When AuAg<sub>3</sub> in Cmmm, no. 65 is calculated with PBE, the lattice constant a is 5.879 Å, the unit-cell parameter b is 8.341 Å, the lattice constant c is 2.908 Å, the ρ is 12.13 g/cm³ and the mean nearest-neighbour distance is 2.908 Å.
When CaGeV<sub>2</sub>O<sub>8</sub> in C2/c, no. 15 is calculated with PBE+U, the lattice constant a is 16.10 Å, the unit-cell parameter b is 5.636 Å, the lattice constant c is 8.540 Å and the lattice angle β of the conventional cell is 121.9 °.
We ran LDA on FeNiB<sub>2</sub> in Pmn2<sub>1</sub>, no. 31 and found that its lattice constant a is 3.053 Å, its unit-cell parameter b is 5.053 Å, its lattice constant c is 3.903 Å, its ρ is 7.511 g/cm³, its mean nearest-neighbour distance is 1.946 Å and its minimum distance from B to its nearest neighbors is 1.841 Å.
When Au<sub>2</sub>In<sub>3</sub>Sb in R3m, no. 160 (biaxially strained by -2.25% in the (0001) plane) is calculated with PBEsol, the lattice constant a is 4.544 Å, the lattice constant c is 23.78 Å, the ρ is 10.07 g/cm³, the mean nearest-neighbour distance is 2.824 Å, the minimum distance from Sb to its nearest neighbors is 2.854 Å and the longest Sb bond length in the first coordination shell is 2.912 Å.
We ran PBE on ZrPtSi in Pnma, no. 62 and found that its lattice constant a is 6.652 Å, its unit-cell parameter b is 3.924 Å, its lattice constant c is 7.608 Å, its ρ is 10.52 g/cm³, its mean nearest-neighbour distance is 2.588 Å and its minimum distance from Zr to its nearest neighbors is 2.775 Å. Experimentally, ZrPtSi (Pnma) has a = 6.597, b = 3.902, c = 7.539 Å (quoted from experiment, on the paper's own axes).
We ran r2SCAN+D3(BJ) on SnPt<sub>2</sub>S<sub>3</sub>Se<sub>3</sub> in P3m1, no. 156 (-0.75% uniaxial strain parallel to [11-20]) and found that its lattice constant a is 3.662 Å, its lattice constant c is 16.54 Å, its ρ is 7.312 g/cm³, its mean nearest-neighbour distance is 2.505 Å, its minimum distance from Sn to its nearest neighbors is 2.662 Å and its longest Sn bond length in the first coordination shell is 2.672 Å.
When MnFe2Ga in I4/mmm (+1.5% biaxial strain in the (001) plane) is calculated with PBEsol, the lattice constant a is 3.969 Å, the lattice constant c is 5.690 Å, the ρ is 8.760 g/cm³, the mean nearest-neighbour distance is 2.442 Å, the minimum distance from Fe to its nearest neighbors is 2.442 Å and the longest Fe bond length in the first coordination shell is 2.442 Å.
When Pb<sub>2</sub>Si in Imm2, no. 44 (P = 4 GPa) is calculated with PBEsol, the lattice constant a is 4.346 Å, the unit-cell parameter b is 13.23 Å, the lattice constant c is 6.346 Å, the ρ is 8.055 g/cm³ and the mean nearest-neighbour distance is 2.655 Å.
We ran PBE on layered lithium nickel oxide in R-3m, no. 166 (P = 5 GPa) and found that its lattice constant a is 2.867 Å, its lattice constant c is 13.95 Å, its ρ is 4.898 g/cm³, its mean nearest-neighbour distance is 1.992 Å and its average distance from the Li site to its 6 nearest neighbors is 2.089 Å. Measurements on LiNiO2 (R-3m) at ambient pressure find a density of 4.78 g/cm³. Measurements on LiNiO2 (α-NaFeO2 type, R-3m) at ambient pressure find a = 2.877, c = 14.199 Å (powder, 2.0% Ni in Li layer, XRD Rietveld refinement).
We ran PBEsol on CoNiSi4 in P4/mmm (-1% biaxial strain in the (001) plane) and found that its lattice constant a is 3.730 Å, its lattice constant c is 5.402 Å, its ρ is 5.080 g/cm³, its mean nearest-neighbour distance is 2.293 Å, its minimum distance from Co to its nearest neighbors is 2.289 Å and its longest Co bond length in the first coordination shell is 2.289 Å.
We ran PBE on TmPdCoGe<sub>2</sub> in P4/nmm, no. 129 and found that its lattice constant a is 3.944 Å and its lattice constant c is 10.98 Å.
When GaB<sub>3</sub>N<sub>2</sub>P<sub>2</sub> in Pmm2, no. 25 is calculated with rVV10, the lattice constant a is 3.075 Å, the unit-cell parameter b is 6.805 Å, the lattice constant c is 5.374 Å, the ρ is 2.837 g/cm³ and the mean nearest-neighbour distance is 1.621 Å.
We ran PBE on Li2TaNbO6 in R3 (R3 order with 100% unlike pairs) and found that its lattice constant a is 5.189 Å, its lattice constant c is 13.96 Å, its ρ is 5.874 g/cm³ and its mean nearest-neighbour distance is 1.940 Å.
When AgScF<sub>4</sub> in P4/mmm, no. 123 (P = 16 GPa) is calculated with PBEsol, the lattice constant a is 3.744 Å, the lattice constant c is 6.040 Å, the ρ is 4.488 g/cm³, the mean nearest-neighbour distance is 2.058 Å, the minimum distance from F to its nearest neighbors is 1.872 Å and the longest F bond length in the first coordination shell is 1.934 Å.
When HfTiS<sub>4</sub> in Cmmm, no. 65 (biaxially strained by +4.5% in the (001) plane) is calculated with PBE, the lattice constant a is 8.825 Å, the unit-cell parameter b is 8.903 Å, the lattice constant c is 3.469 Å, the ρ is 4.321 g/cm³, the mean nearest-neighbour distance is 2.452 Å and the minimum distance from Ti to its nearest neighbors is 2.408 Å.
We ran PBE on Co<sub>5</sub>Ag<sub>6</sub>Cu in P3m1, no. 156 and found that its lattice constant a is 2.744 Å, its lattice constant c is 26.89 Å, its ρ is 9.520 g/cm³ and its mean nearest-neighbour distance is 2.627 Å.